Simulation summary

Li2AuIn [#216] by RPBE (remark: not checked against measurements; the phonons aren't converged) → electron-phonon coupling constant λ 0.547, transport electron-phonon coupling constant λ_tr 0.546, logarithmic average phonon energy ω_log 7.65 meV
AlB2 [P6/mmm] by DFT (r2SCAN) (remark: not checked against measurements) → electron-phonon coupling constant λ 0.476, transport electron-phonon coupling constant λ_tr (along a) 0.416, transport electron-phonon coupling constant λ_tr (along c) 0.535, logarithmic average phonon energy ω_log 47.2 meV
tetragonal SnP by RPBE (remark: not checked against measurements) → electron-phonon coupling constant λ 0.412, transport electron-phonon coupling constant λ_tr (along a) 0.484, transport electron-phonon coupling constant λ_tr (along c) 0.413, logarithmic average phonon energy ω_log 16.4 meV
ScOs2 [#194] by r2SCAN with spin–orbit coupling (remark: not checked against measurements) → electron-phonon coupling constant λ 1.11, transport electron-phonon coupling constant λ_tr (along a) 1.07, transport electron-phonon coupling constant λ_tr (along c) 1.10, logarithmic average phonon energy ω_log 13.8 meV [measured: electron–phonon coupling constant 0.64 (hexagonal Laves C14, MgZn2-type, by McMillan's formula, heat capacity with McMillan inversion)]
Li [Im-3m] by DFT (r2SCAN) (remark: not checked against measurements) → electron-phonon coupling constant λ 0.438, transport electron-phonon coupling constant λ_tr 0.513, logarithmic average phonon energy ω_log 16.0 meV [measured: Li (phase not stated): electron–phonon coupling constant 0.4 (recommended thermodynamic lambda)]
B19 AuCd [Pmma] by DFT (PBEsol) (remark: not checked against measurements) → electron-phonon coupling constant λ 0.376, transport electron-phonon coupling constant λ_tr (along a) 0.374, transport electron-phonon coupling constant λ_tr (along b) 0.447, transport electron-phonon coupling constant λ_tr (along c) 0.394, logarithmic average phonon energy ω_log 7.06 meV
α′-Ag3In [Pm-3m] by RPBE (remark: not checked against measurements) → electron-phonon coupling constant λ 0.408, transport electron-phonon coupling constant λ_tr 0.397, logarithmic average phonon energy ω_log 7.45 meV
Ni2In3 [#164] by r2SCAN with spin–orbit coupling (remark: not checked against measurements) → electron-phonon coupling constant λ 0.160, transport electron-phonon coupling constant λ_tr (along a) 0.175, transport electron-phonon coupling constant λ_tr (along c) 0.158, logarithmic average phonon energy ω_log 14.5 meV
Au2Be [I4/mmm] by r2SCAN with spin–orbit coupling (remark: not checked against measurements) → electron-phonon coupling constant λ 0.556, transport electron-phonon coupling constant λ_tr (along a) 0.582, transport electron-phonon coupling constant λ_tr (along c) 0.610, logarithmic average phonon energy ω_log 10.3 meV
Hf2Si [I4/mcm] by r2SCAN with spin–orbit coupling (remark: not checked against measurements) → electron-phonon coupling constant λ 0.247, transport electron-phonon coupling constant λ_tr (along a) 0.231, transport electron-phonon coupling constant λ_tr (along c) 0.276, logarithmic average phonon energy ω_log 16.3 meV
C40 TaSi2 [P6222] by r2SCAN with spin–orbit coupling (remark: not checked against measurements) → electron-phonon coupling constant λ 0.400, transport electron-phonon coupling constant λ_tr (along a) 0.401, transport electron-phonon coupling constant λ_tr (along c) 0.352, logarithmic average phonon energy ω_log 23.2 meV
Heusler LiAg2In by DFT (PBEsol) (remark: not checked against measurements) → electron-phonon coupling constant λ 0.403, transport electron-phonon coupling constant λ_tr 0.409, logarithmic average phonon energy ω_log 7.37 meV